DFT results

hafnium(IV) telluride (HfTe₂) (space group P3̄m1, #164), bismuth-for-tellurium substitution, -2% (0001) epitaxial strain, dopant fraction 1/18 / r2SCAN+D3(BJ)-ATM / electronic DOS in a window of about ±0.4 eV centered on the Fermi energy: 0.282 states/eV per atom
ordered Hf₀.₅Ti₀.₅N (space group P4/nmm, #129) / revTPSS / electronic DOS in a window of about ±0.4 eV centered on the Fermi energy: 0.370 states/eV per atom
ordered W₀.₅Mo₀.₅SeTe (space group Pm, #6) / r2SCAN+rVV10 / electronic DOS in a window of about ±0.4 eV centered on the Fermi energy: 0.241 states/eV per atom
LiRuIn₂ (space group Fm3̄m, #225), silver-for-indium substitution, site fraction 1/16 / DFT-PBE / electronic DOS in a window of about ±0.4 eV centered on the Fermi energy: 0.508 states/eV per atom
ordered W₀.₅Mo₀.₅N (space group P6₃/mmc, #194) / DFT-PBE / electronic DOS in a window of about ±0.4 eV centered on the Fermi energy: 0.382 states/eV per atom
ordered ZrS₁.₅Te₀.₅ (space group P3m1, #156), antimony-for-sulfur substitution (site 1 of 3), (0001) biaxial strain ε∥ = +3% (ordered-cell indexing), 1 of 12 sublattice sites / DFT (LDA) (remark: doubtful: the average over energy may be far from the value at the Fermi level itself, and can even change the other way) / electronic DOS in a window of about ±0.4 eV centered on the Fermi energy: 0.461 states/eV per atom
In2GaAs2Sb (space group P3m1) / RPBE+D3 / electronic DOS in a window of about ±0.4 eV centered on the Fermi energy: 0.084 states/eV per atom
IrIn₂ (space group Fddd, #70) / DFT-PBE / electronic DOS in a window of about ±0.4 eV centered on the Fermi energy: 0.543 states/eV per atom
Ni₂AuCuSn₄ (space group P2/m, #10) / DFT-PBEsol / electronic DOS in a window of about ±0.4 eV centered on the Fermi energy: 0.425 states/eV per atom
ZrWAlC (space group P6̄m2, #187), neutral nitrogen at an interstitial site, 32-atom supercell / DFT-r2SCAN / electronic DOS in a window of about ±0.4 eV centered on the Fermi energy: 0.462 states/eV per atom
In₂V₂O₃S₃ (space group C2, #5), chlorine-for-sulfur substitution (4-fold site), 11.1% Cl substitution / DFT-r2SCAN / electronic DOS in a window of about ±0.4 eV centered on the Fermi energy: 0.207 states/eV per atom / spin polarization near the Fermi level: 72.21 % / net spin magnetization integrated over the cell: 12.49 μB / maximum site-projected spin moment: 1.511 μB
alpha-cobalt metal (space group P6₃/mmc, #194) / DFT-PBE / electronic DOS in a window of about ±0.4 eV centered on the Fermi energy: 0.966 states/eV per atom / spin polarization near the Fermi level: -47.48 % / maximum site-projected spin moment: 1.616 μB; vs observed: ordered moment 1.71 μB (powder, for Co)
TiTaNi4 (space group F-43m), neutral Ti vacancy, 24-atom cell / DFT-PBE / electronic DOS in a window of about ±0.4 eV centered on the Fermi energy: 1.111 states/eV per atom
ordered PtGe₀.₅Si₀.₅ (space group Pmc2₁, #26), neutral native germanium interstitial, 32-atom supercell / DFT-PBE / electronic DOS in a window of about ±0.4 eV centered on the Fermi energy: 0.282 states/eV per atom
Si₂CGe (space group R3m, #160), antimony-for-silicon substitution (next to 4 C), site fraction 1/16 / DFT (LDA) / electronic DOS in a window of about ±0.4 eV centered on the Fermi energy: 0.168 states/eV per atom
niobium monohydride (NbH) (space group I4/mmm, #139), tantalum-for-niobium substitution, site fraction 1/16 / optB88-vdW (remark: doubtful: the cells may differ in a second way, such as a distortion that only some of them made, so their differences needn't come from the stated change) / electronic DOS in a window of about ±0.4 eV centered on the Fermi energy: 0.481 states/eV per atom
monoclinic NiTi, silver-for-nickel substitution, biaxial ε∥ = -1.5% on (010), 25% Ag / revPBE / electronic DOS in a window of about ±0.4 eV centered on the Fermi energy: 1.113 states/eV per atom
Co3NiSi8 (space group I4/mmm), neutral Ni interstitial, 24-atom cell / DFT-r2SCAN / electronic DOS in a window of about ±0.4 eV centered on the Fermi energy: 0.212 states/eV per atom
ordered Ta₀.₂₅Nb₀.₇₅C (space group P6̄m2, #187), hafnium-for-niobium substitution (site 2 of 2), site fraction 1/12 / DFT-PBE / electronic DOS in a window of about ±0.4 eV centered on the Fermi energy: 0.375 states/eV per atom
NiFe (space group R3̄m, #166), neutral antisite nickel on the iron sublattice, 32-atom supercell / DFT-PBEsol / electronic DOS in a window of about ±0.4 eV centered on the Fermi energy: 1.011 states/eV per atom / spin polarization near the Fermi level: -49.63 % / net spin magnetization integrated over the cell: 49.9 μB / maximum site-projected spin moment: 2.555 μB
Si7C (space group P-1), N substituting for C, 1 in 4 / r2SCAN+rVV10 / electronic DOS in a window of about ±0.4 eV centered on the Fermi energy: 0.115 states/eV per atom
4H hexagonal metallic silver, substitutional platinum impurity (site 2 of 2), 25% Pt substitution / DFT-r2SCAN / electronic DOS in a window of about ±0.4 eV centered on the Fermi energy: 0.326 states/eV per atom
HfNbCN (space group P4/mmm, #123), at a (001) biaxial strain of +1.5%, indices referred to the ordered structure's axes / AM05 / electronic DOS in a window of about ±0.4 eV centered on the Fermi energy: 0.357 states/eV per atom
TiIrO4 (space group Cmmm), neutral Ir vacancy, 24-atom cell / PW91 / electronic DOS in a window of about ±0.4 eV centered on the Fermi energy: 0.494 states/eV per atom